Simulation summary

PBE gives CaP [P-62m, no. 189] a V/N of 24.2 Å³ per atom.
r2SCAN+U predicts that Mn7Ni5F24 [P312, no. 149] has a V/N of 12.0 Å³ per atom.
PBE predicts that Tl5Hf2F13 [C2/m] has a V/N of 22.1 Å³ per atom.
r2SCAN+U gives NiVF7 [P-1] a V/N of 12.1 Å³ per atom.
r2SCANh predicts that HfSrO3 [Pnma, no. 62] has a V/N of 13.6 Å³ per atom.
r2SCAN+U gives SnMnF6 [R-3, no. 148] a V/N of 14.4 Å³ per atom. As measured, it has a volume of 14.93 Å³/atom (diffraction).
r2SCAN gives Mn7Cl12 [R-3, no. 148] a V/N of 22.7 Å³ per atom.
r2SCAN predicts that CoZr2Hf6 [Amm2, no. 38] has a V/N of 21.4 Å³ per atom.
PBE gives SnBa2KS4Cl [I4/mcm, no. 140] a V/N of 30.3 Å³ per atom.
r2SCAN+U+rVV10 predicts that CoO [P42/mnm, no. 136] has a V/N of 12.4 Å³ per atom. Measurements on CoO (Fm-3m) find a volume of 9.71 Å³/atom (diffraction).
rev-vdW-DF2 predicts that TaCuS3 [Cmcm, no. 63] has a V/N of 17.3 Å³ per atom. Measurements on TaCuS3 (Pnma) find a volume of 19.80 Å³/atom (diffraction).
PBE predicts that CaAuF7 [P-1] has a V/N of 14.4 Å³ per atom.